Compound & Space group & Case & measured & Method & Result \\
\hline
ordered ZrSe1.25S0.75 & Cm & - & - & r2SCAN+D3(BJ) & D_calc 4.852 g/cm^3; average nearest-neighbor distance ⟨d_NN⟩ 2.595 angstrom; lattice parameter along the a axis 12.61 angstrom; b-axis lattice constant 7.283 angstrom; length of lattice vector c 7.658 angstrom; β angle of the conventional unit cell 123.6 degrees \\
sodalite-type Al6Ca4O13 & - & -3% (001) biaxial strain & unstrained Al6Ca4O13 (sodalite type, I-43m): density = 2.5 g/cm³ (single crystal, directly measured density) & PBE & D_calc 2.594 g/cm^3; average nearest-neighbor distance ⟨d_NN⟩ 1.868 angstrom; shortest Al–X distance (X in the first shell) 1.760 angstrom; distance from Al to its farthest first-shell neighbor 1.766 angstrom; (001) out-of-plane strain 3.252 % \\
Hf2Si4VW & Pmmm & - & - & PBE & D_calc 9.352 g/cm^3; average nearest-neighbor distance ⟨d_NN⟩ 2.571 angstrom; lattice parameter along the a axis 3.647 angstrom; b-axis lattice constant 4.572 angstrom; length of lattice vector c 7.497 angstrom; average of the 12 shortest interatomic distances from the W site 2.777 angstrom \\
Os2Al3 & I4/mmm & - & a = 3.106, c = 14.184 Å & PBE & D_calc 10.98 g/cm^3; average nearest-neighbor distance ⟨d_NN⟩ 2.580 angstrom; lattice parameter along the a axis 3.129 angstrom; length of lattice vector c 14.26 angstrom; average of the 14 shortest interatomic distances from the Os site 2.809 angstrom \\
HfMo2V & P2/m & - & - & PBEsol & D_calc 11.02 g/cm^3; average nearest-neighbor distance ⟨d_NN⟩ 2.658 angstrom; lattice parameter along the a axis 2.851 angstrom; b-axis lattice constant 4.308 angstrom; length of lattice vector c 5.244 angstrom; β angle of the conventional unit cell 99.61 degrees \\
CoGe2Pt3Si2 & Pm & - & - & PBEsol & D_calc 12.03 g/cm^3; average nearest-neighbor distance ⟨d_NN⟩ 2.394 angstrom; lattice parameter along the a axis 5.507 angstrom; b-axis lattice constant 3.548 angstrom; length of lattice vector c 5.973 angstrom; β angle of the conventional unit cell 90.64 degrees \\
Sn4Ge3C & P-43m & - & - & LDA & D_calc 6.029 g/cm^3; average nearest-neighbor distance ⟨d_NN⟩ 2.392 angstrom; lattice parameter along the a axis 5.790 angstrom; average first-shell bond length around the Sn site 2.270 angstrom \\
PbPd2Y2 & P4/mbm & - & a = 7.726, c = 3.678 Å (diffraction) & PBEsol & D_calc 9.113 g/cm^3; average nearest-neighbor distance ⟨d_NN⟩ 2.846 angstrom; lattice parameter along the a axis 7.709 angstrom; length of lattice vector c 3.666 angstrom; average of the 6 shortest interatomic distances from the Y site 2.930 angstrom \\
Hf2S7SeZr2 & Cm & - & - & r2SCAN & D_calc 4.910 g/cm^3; average nearest-neighbor distance ⟨d_NN⟩ 2.557 angstrom; lattice parameter along the a axis 12.75 angstrom; b-axis lattice constant 7.369 angstrom; length of lattice vector c 7.405 angstrom; β angle of the conventional unit cell 125.0 degrees \\
Ge3Si4 & C2/m & - & - & PBE & D_calc 3.944 g/cm^3; average nearest-neighbor distance ⟨d_NN⟩ 2.506 angstrom; lattice parameter along the a axis 13.56 angstrom; b-axis lattice constant 3.620 angstrom; length of lattice vector c 6.212 angstrom; β angle of the conventional unit cell 114.2 degrees \\
N4Ru3W & P-3m1 & - & - & LDA & D_calc 11.73 g/cm^3; average nearest-neighbor distance ⟨d_NN⟩ 2.083 angstrom; lattice parameter along the a axis 2.865 angstrom; length of lattice vector c 10.81 angstrom; average of the 6 shortest interatomic distances from the Ru site 2.149 angstrom \\
fluorite HfO2 & - & - & density = 10.43 g/cm³ (cubic), a = 5.11 Å (cubic) & LDA & D_calc 11.21 g/cm^3; average nearest-neighbor distance ⟨d_NN⟩ 2.163 angstrom; lattice parameter along the a axis 4.996 angstrom; average of the 8 shortest interatomic distances from the Hf site 2.163 angstrom \\